First-principles data

We ran vdW-DF2 on Pd2HfGa (Fm-3m) and found that its total magnetic moment per atom is 0.00 μB per atom.
We ran revPBE+D3 on GaNb4S8 (F-43m) and found that its total magnetic moment per atom is 0.00 μB per atom.
When palladium silicide (P-62m) is calculated with optB86b-vdW, the total magnetic moment per atom is 0.00 μB per atom.
When hexagonal close-packed lutetium is calculated with revPBE, the total magnetic moment per atom is 0.00 μB per atom.
When CuFeSe2 (P-42m) is calculated with rev-vdW-DF2 (remark: in its own antiferromagnetic order), the total magnetic moment per atom is 0.00 μB per atom.
We ran AM05 on dichromium nitride (P-31m) and found that its total magnetic moment per atom is 0.00 μB per atom.
We ran LAK on EuIr2Si2 (I4/mmm) and found that its total magnetic moment per atom is 1.38 μB per atom.
We ran HSE on schafarzikite (FeSb2O4) (remark: in its own antiferromagnetic order) and found that its total magnetic moment per atom is 0.00 μB per atom.
When fcc strontium is calculated with vdW-DF-cx, the total magnetic moment per atom is 0.00 μB per atom.
When Cu3CdTi4O12 (Im-3) is calculated with HSE (remark: in its own antiferromagnetic order), the total magnetic moment per atom is 0.00 μB per atom.
We ran r2SCAN+D4 on BaMn2Sb2 (I4/mmm) (remark: in its own antiferromagnetic order) and found that its total magnetic moment per atom is 0.00 μB per atom.
When Pd2MnSn (Fm-3m) is calculated with RPBE, the total magnetic moment per atom is 1.06 μB per atom. Measurements on it find a saturation moment per atom of 1.06 μB (L21, spontaneous magnetisation at 4.2 or 5 K).
When Rh2Si (Pnma) is calculated with r2SCAN+D4, the total magnetic moment per atom is 0.00 μB per atom.
We ran LAK on Mn3Al2Si3O12 garnet (remark: in its own antiferromagnetic order) and found that its total magnetic moment per atom is 0.00 μB per atom.
When dicalcium cuprate (Immm) is calculated with r2SCAN+U (remark: in its own antiferromagnetic order), the total magnetic moment per atom is 0.00 μB per atom.
When KEuSiS4 (P2_1) is calculated with vdW-DF3-opt2, the total magnetic moment per atom is 0.86 μB per atom.
We ran BLYP on chromium(II) chloride (Pnnm) (remark: it relaxed far from the starting structure; in its own antiferromagnetic order) and found that its total magnetic moment per atom is 0.00 μB per atom.
We ran r2SCAN+D4 on tetragonal Mn2B (I4/mcm) and found that its total magnetic moment per atom is 0.02 μB per atom.
When B2 HfRu (Pm-3m) is calculated with B3LYP, the total magnetic moment per atom is 0.00 μB per atom.
We ran optB86b-vdW on CsCl-type LuPd (Pm-3m) and found that its total magnetic moment per atom is 0.00 μB per atom.
When C15 GdFe2 is calculated with HSE06+D3, the total magnetic moment per atom is 1.06 μB per atom. Experiment gives it a saturation moment per atom of 1.2 μB (C15 Laves (MgCu2 type)).
We ran r2SCAN+D4 on δ-TiH2 (Fm-3m) and found that its total magnetic moment per atom is 0.07 μB per atom.
We ran HSE06+D3 on Cs2AgF4 (Cmce) and found that its total magnetic moment per atom is 0.14 μB per atom. Experiment gives Cs2AgF4 (Cmce) a saturation moment per atom of 0.1286 μB (saturation magnetization).
We ran vdW-DF2 on diiron arsenide (P4/nmm) (remark: in its own antiferromagnetic order) and found that its total magnetic moment per atom is 0.00 μB per atom.